WLaN$_3$ [Pmc2$_1$, No. 26]; r2SCAN meta-GGA; calculated band-gap energy 0.65 eV [measured: WLaN3 (R3c): band gap = 1.2 eV (powder)]
Hf2AuB2 [Cmmm]; HISS; calculated band-gap energy 0.00 eV
CoGe [Pnma], -2% biaxial strain in the (010) plane; r2SCAN meta-GGA; calculated band-gap energy 0.00 eV [measured: unstrained CoGe (P213): band gap = 0 eV (metallic, no gap)]
RbSrBi [P4/nmm]; r2SCAN meta-GGA; calculated band-gap energy 1.12 eV
CdSr$_2$Sb$_2$ [Cmc2$_1$, No. 36], +1% strain along [001], no Poisson relaxation; revM11; calculated band-gap energy 5.09 eV
gamma-CsPbI3 [Pnma], -2.4% uniaxial strain along [100], other dimensions held; HSE06 hybrid DFT; calculated band-gap energy 3.22 eV
MgBaAsH [P3m1, No. 156], at the lattice parameters of BaMgSbH; mBEEF; calculated band-gap energy 2.03 eV
RbScO$_2$ [P6$_3$/mmc, No. 194]; PBEsol+U; calculated band-gap energy 0.92 eV
Li2MgZnH6 [R3], at 6 GPa; r2SCANh; calculated band-gap energy 3.96 eV
Cu$_2$Sc$_3$Mg [P4/mmm, No. 123], at the lattice parameters of MgSc$_3$Ru$_2$; HSE06 hybrid DFT; calculated band-gap energy 0.00 eV
AlGaAs$_2$ [Cm, No. 8]; GW (G₀W₀@PBEsol); calculated band-gap energy 1.70 eV
Pb$_3$Si$_5$ [I$\bar{4}$2m, No. 121], at the lattice parameters of Sn$_3$Si$_5$; HSE12; calculated band-gap energy 0.77 eV
Fe3Zn [R-3m]; PBEsol+DMFT; calculated band-gap energy 0.00 eV
SnCaS$_2$ [P4/mmm, No. 123], (001)-plane biaxial strain: +3%; DFT-LDA; calculated band-gap energy 0.00 eV
Cd$_2$RbCsP$_2$ [P$\bar{3}$m1, No. 164]; HSE06 hybrid DFT; calculated band-gap energy 0.87 eV
ZrLa$_2$BaO$_6$ [R3, No. 146]; DD-RSH-CAM; calculated band-gap energy 6.69 eV
CdLu3N [Pm-3m]; HSE06 hybrid DFT; calculated band-gap energy 0.00 eV
NSe2O [P-1]; HSE06+D3(BJ); calculated band-gap energy 1.67 eV
FeCsF$_6$ [R$\bar{3}$m, No. 166]; HSE06 hybrid DFT; calculated band-gap energy 4.10 eV
Mo2Al [Cmcm]; HSE06 hybrid DFT; calculated band-gap energy 0.00 eV
Sr$_5$Te$_2$S$_2$Se [C2/m, No. 12]; sX-LDA; calculated band-gap energy 2.01 eV
GaNi$_2$Co [P4/mmm, No. 123], -2% strain applied along the [001] axis; r2SCAN meta-GGA; calculated band-gap energy 0.00 eV
VSi$_5$C$_6$ [P3m1, No. 156]; r2SCAN+D3(BJ)-ATM; calculated band-gap energy 0.00 eV
Au$_3$W [P6$_3$/mmc, No. 194]; HSE06 hybrid DFT; calculated band-gap energy 0.00 eV
YNbSe4 [C2/c]; HSE06 hybrid DFT; calculated band-gap energy 0.30 eV
ZnW$_2$Si$_3$ [P4mm, No. 99]; HSE06 hybrid DFT; calculated band-gap energy 0.00 eV
ZnPbSe$_2$ [R3m, No. 160]; rVV10; calculated band-gap energy 0.65 eV
HfZr3N4 [Pm-3m]; DFT (PBEsol); calculated band-gap energy 0.00 eV
ReHfSi [P$\bar{6}$2m, No. 189]; HSE06 hybrid DFT; calculated band-gap energy 0.00 eV
GeSi$_2$ [Imma, No. 74], -0.5% strain applied along the [010] axis; HSE06 hybrid DFT; calculated band-gap energy 1.02 eV
MoSi2-type AlAu2 [I4/mmm]; HSE06 hybrid DFT; calculated band-gap energy 0.00 eV [measured: AlAu2 (phase not stated): band gap = 0 eV (metallic, no gap)]
Mo, -0.5% strain applied along the [110] axis; HSE06 hybrid DFT; calculated band-gap energy 0.00 eV [measured: unstrained Mo (Im-3m): band gap = 0 eV (a metal, no gap)]